When 3R-LaCuO2 is calculated with LAK, the computed VBM–CBM gap is 2.89 eV.
Experimentally, LaFeO3 (Pnma) has a saturation moment per atom of 0.0088 μB (orthorhombic perovskite, single crystal, in a saturating field, weak ferromagnetic moment of canted antiferromagnet, bulk). When lanthanum orthoferrite (LaFeO3) is calculated with optB88-vdW, the total magnetic moment per atom is 0.62 μB per atom.
As measured, Sn (Fd-3m) has a volume of 34.19 Å³/atom (diffraction). When alpha-Sn is calculated with DFT (PBEsol), the average volume per atom is 35.0 A^3/atom.
When corundum-type Cr2O3 is calculated with HSE06 hybrid DFT (remark: the highest polar mode's), the TO(Γ) frequency is 616 cm⁻¹.
When B3 Cr5 [I4/mcm, tetragonal] is calculated with rev-vdW-DF2, the total magnetic moment per atom is 0.00 μB per atom.
We ran RPBE on tetragonal Na3SbS4 [P-421c, tetragonal] (remark: the highest of several in any direction) and found that its zone-centre longitudinal optic mode frequency is 377 cm⁻¹.
Experimentally, Fe1 K1 O2 (Pbca) has a formation enthalpy of -691 kJ/mol (298 K, thermochemical tables). We ran r2SCAN+D4 on Fe1 K1 O2 [Pbca, orthorhombic] and found that its ΔEf is -1.82 eV per atom.
When KBr (Fm-3m) is measured, the bulk modulus is 15 GPa. When rock-salt KBr is calculated with RPBE, the bulk modulus B0 is 11 GPa.
In the lab, V2O3 (R-3c) shows a C33 of 332 GPa (trigonal, single crystal, 293 K, ultrasonic) and a C44 of 80 GPa (high-temperature metallic phase, 273 K). We ran LAK on corundum-type V2O3 [R-3c] and found that its c33 is 339 GPa, its c44 is 109 GPa and its c66 is 99.4 GPa.
We ran r2SCANh on H2 Mg7 O16 Si4 [C2, monoclinic] and found that its shear modulus of a randomly oriented polycrystal is 98.6 GPa, its tensile modulus (isotropic) is 243 GPa and its ν_iso is 0.230.
In the lab, BaTiO3 (P4mm) shows a volume of 12.85 Å³/atom (diffraction). We ran BLYP on tetragonal BaTiO3 and found that its average volume per atom is 14.4 A^3/atom.
In the lab, LiOH (P4/nmm) shows a volume of 9.08 Å³/atom (diffraction). When LiOH [P4/nmm] is calculated with r2SCAN0, the average volume per atom is 8.7 A^3/atom.
When B3 Ba5 F1 O9 (Pnma) is measured, the volume is 16.12 Å³/atom (293 K, diffraction). We ran HSE06 hybrid DFT on B3 Ba5 F1 O9 [Pnma, orthorhombic] and found that its average volume per atom is 16.3 A^3/atom.
We ran rVV10 on O2 Ru1 [Pa-3, cubic] and found that its shear modulus of a randomly oriented polycrystal is 144 GPa, its tensile modulus (isotropic) is 367 GPa, its ν_iso is 0.275, its c11 is 446 GPa, its c12 is 185 GPa and its c13 is 185 GPa.
Experiment gives NiFe2O4 (Fd-3m) a Young's modulus of 180 GPa and a Poisson's ratio of 0.327 (polycrystal, 298 K). Experiment gives NiFe2O4 (trevorite, Fd-3m) a shear modulus of 71.3 GPa (ultrasonic). When inverse spinel NiFe2O4 [Imma, orthorhombic] is calculated with DFT-LDA, the shear modulus of a randomly oriented polycrystal is 66.5 GPa, the tensile modulus (isotropic) is 182 GPa and the ν_iso is 0.370.
Experiment gives Be1 F4 Li2 (R-3) a formation enthalpy of -2255.2 kJ/mol. We ran r2SCAN+rVV10 on Be1 F4 Li2 [R-3, rhombohedral] and found that its ΔEf is -3.35 eV per atom.
Experiment gives PbTe (Fm-3m) a formation enthalpy of -68 kJ/mol, or -0.352 eV/atom (cubic). We ran DFT (PBEsol) on rock-salt PbTe [Fm-3m, cubic] and found that its ΔEf is -0.36 eV per atom.
In experiments on RhGa (Pm-3m), the formation enthalpy is -146.4 kJ/mol (powder, high-temperature direct synthesis calorimetry). When B2 RhGa [Pm-3m, cubic] is calculated with vdW-DF-cx, the ΔEf is -0.68 eV per atom.
We ran rVV10 on B11 Ba4 F1 O20 [Cmc21, orthorhombic] and found that its ΔEf is -2.82 eV per atom.
Experimentally, As3 Sn4 (R3m) has a highest zone-centre phonon of 178 cm⁻¹ (single crystal, polarized Raman). When As3 Sn4 [R-3m, rhombohedral] is calculated with BLYP (remark: without LO-TO splitting), the ω_max(Γ) is 158 cm⁻¹.
Experiment gives PtSb2 (Pa-3) a formation enthalpy of -161 kJ/mol, or -0.556 eV per atom (at 298 K, by direct synthesis calorimetry). We ran DFT (PBEsol) on geversite (PtSb2) and found that its ΔEf is -0.50 eV per atom.
We ran MS2 on Cd1 Ge2 Na2 S6 [Cc, monoclinic] and found that its ΔEf is -0.77 eV per atom.
When tistarite (Ti2O3) is calculated with optB86b-vdW, the site-resolved spin magnetic moment of Ti is 0.00 Bohr magnetons.
When Lu1 Ni1 Si3 [Cmmm, orthorhombic] is calculated with r2SCAN+D3, the lattice parameter along the a axis is 3.857 Å, the cell parameter along the b axis is 20.672 Å and the length of lattice vector c is 3.856 Å.